Computed values

According to LAK, VB2 in Cmmm has a calculated band gap of 0.0 eV. When VB2 (P6/mmm) is measured, the band gap is 0 eV (a metal, no gap).

According to PBEsol+D3(BJ), rock-salt magnesium sulfide (110) (9.2-Å-thick slab) has a calculated band gap of 1.4 eV.

At the HSE06 level, diamond cubic silicon (001) (H-passivated thin film, t = 8.2 Å) shows a calculated band gap of 2.2 eV. Measurements on bulk Si (adamantine, Fd-3m) find a band gap of 1.12 eV (300 K).

At the rSCAN level, CsLiS in P63/mmc shows a calculated band gap of 2.7 eV.

At the HSE06 level, Cs2CuNbSe4 (100) in Fddd (4.3-Å-thick slab) shows a calculated band gap of 0.0 eV.

At the HSE06+D3(BJ) level, wurtzite zinc selenide shows a calculated band gap of 2.5 eV. Experiment gives it a band gap of 2.8 eV (wurtzite).

At the PBE level, rock-salt tin monophosphide (001) in Fm-3m (16.8-Å-thick slab) shows a calculated band gap of 0.0 eV.

At the HSE06@PBE level, ordered AlP0.5As0.5 in R3m shows a calculated band gap of 2.0 eV.

According to HSE06@PBE, t-hafnium oxide (100) (5.3-Å-thick slab) has a calculated band gap of 4.2 eV. As measured, HfO2 (phase not stated) has a band gap of 6.0 eV (gate oxide).

At the LAK level, a two-dimensional crystal of Sc2BiSbSe4Te2 in Cm (N = 2 layers) shows a calculated band gap of 0.0 eV.

According to HSEsol, zinc-blende AlAs in F-43m has a calculated band gap of 2.1 eV. In the lab, it shows a band gap of 2.2 eV (zinc blende, 300 K).

At the PBE level, RhCo (11-20) in R-3m (7.9-Å-thick slab) shows a calculated band gap of 0.0 eV.

According to LDA, ordered In0.5Ga0.25Al0.25Sb in Cm has a calculated band gap of 0.0 eV.

According to PW91, α-quartz germanium dioxide (0001) (9.6-Å-thick slab) has a calculated band gap of 3.2 eV. Experimentally, bulk GeO2 (hexagonal, quartz type, P3121) has a band gap of 6.6 eV.

According to HSE06@PBE, B3 aluminum antimonide has a calculated band gap of 1.8 eV. Experiment gives it a band gap of 1.6 eV.

At the PBE0@PBE level, Sn3Ge5S4Se4 in Pm shows a calculated band gap of 1.8 eV.

According to PBE, NaAg3Ge2S6 in P1 has a calculated band gap of 0.8 eV.

At the PBEsol level, Ni6SiSe2 (100) in I4mm (5.3-Å-thick slab) shows a calculated band gap of 0.0 eV.

At the PBE+D3(BJ) level, a two-dimensional crystal of PbCdI4 in P2/m (thickness 1 layer) shows a calculated band gap of 2.3 eV.

According to WC, TiSO in Cmmm (remark: doubtful: the gap is so narrow that the bands may be crossed or inverted) has a calculated band gap of 0.0 eV.

At the PBEsol level, Pb3GeSn2 (010) in Imm2 (20.9-Å-thick slab) shows a calculated band gap of 0.0 eV.

At the HSE06@PBE level, a two-dimensional crystal of HfPtS2Se2 in Pm (N = 2 layers) shows a calculated band gap of 0.9 eV.

According to LDA, YSbI6 in R3 has a calculated band gap of 2.5 eV.

At the LDA level, wurtzite Si0.5Ge0.5 (10-10) in P63mc (H-passivated thin film, t = 13.6 Å) shows a calculated band gap of 0.7 eV. When Si0.5Ge0.5 (alloy, amorphous) is measured, the optical gap is 1.43 eV (film, hydrogenated a-Si,Ge:H, about 50 at.% Ge, magnetron sputtered, Tauc plot).

According to HSE06@PBE, Cd2ZnS2Se (010) in Imm2 (18.2-Å-thick slab) has a calculated band gap of 2.3 eV.

At the HSE06@PBE level, ordered Ge0.5Sn0.5O2 (100) in Cmmm (13.1-Å-thick slab) shows a calculated band gap of 2.1 eV.

At the WC level, ordered Hf0.5Zr0.5Ru in Fm-3m shows a calculated band gap of 0.0 eV.

At the PBE0@PBE level, strontium hydride in Fm-3m shows a calculated band gap of 2.5 eV.

According to HSE06, Cd3SSeTe in Cm has a calculated band gap of 1.3 eV.

According to PBE, lanthanum yttrium oxide (010) in C2/m (3.8-Å-thick slab) has a calculated band gap of 2.8 eV.

At the mBJ level, LuVS4 in I41/amd shows a calculated band gap of 1.0 eV.

According to PBEsol, LaYAl2O6 in R32 has a calculated band gap of 4.5 eV.